DFT results

rhombohedral ScGa2BN4 (R3m) | CAM-B3LYP | calculated band gap Eg 6.92 eV
trigonal Al4N2AsP (P3m1), at a pressure of 10 GPa | vdW-DF-C09 | DOS within ~0.2 eV of EF 0.222 states/eV per atom
tetragonal AuCd2AlTe4 (I-42m), with the lattice vectors of AgCd2AlTe4 | DFT-HSE06 | calculated minimum direct band gap 1.194 eV
Hf4Ni4BiSb3 (P21/m) | SevenNet-l3i5 (machine-learned potential) (remark: doubtful: it includes the strain energy of another functional's geometry) | ΔEf -0.42 eV/atom
tetragonal CaIn2Te4 (I422) | MS-B86bl | volume 35.0 Å^3/atom
orthorhombic Rb2Ag2SnSe4 (C222) | PET-MAD-S 1.6 (machine-learned potential) | GH 5.95 GPa | E_Hill 15.94 GPa | νH 0.341 | speed of sound (longitudinal, polycrystalline) 2.258 km/s | transverse acoustic velocity vT in polycrystalline form 1.110 km/s | Debye temperature ΘD from the average sound velocity 117.6 K
h-BN (P63/mmc), -3.6% uniaxial strain along [1-100] | HSE06@PBE | calculated minimum direct band gap 4.902 eV; vs lab value: BN (hexagonal (layered), P63/mmc): smallest direct gap = 6.42 eV (film, 300 K, photocurrent excitation spectroscopy)
rhombohedral Ta2CrMn3 (R-3m), 120° spin configuration | DFT-PBEsol (remark: doubtful) | DOS within ~0.2 eV of EF 1.740 states/eV per atom